RbAu(SO4)2 (P-1): theory against experiment

Volume: measured: 14.54 Å³/atom (diffraction) | calculated: mBEEF 15.18 Å³/atom; HSE06 15.58 Å³/atom; MACE-MPA-0 (machine-learned potential) 16.53 Å³/atom; HSE06+D3 14.32 Å³/atom; LDA 13.6 Å³/atom; r2SCAN 14.83 Å³/atom; PBEsol 15.23 Å³/atom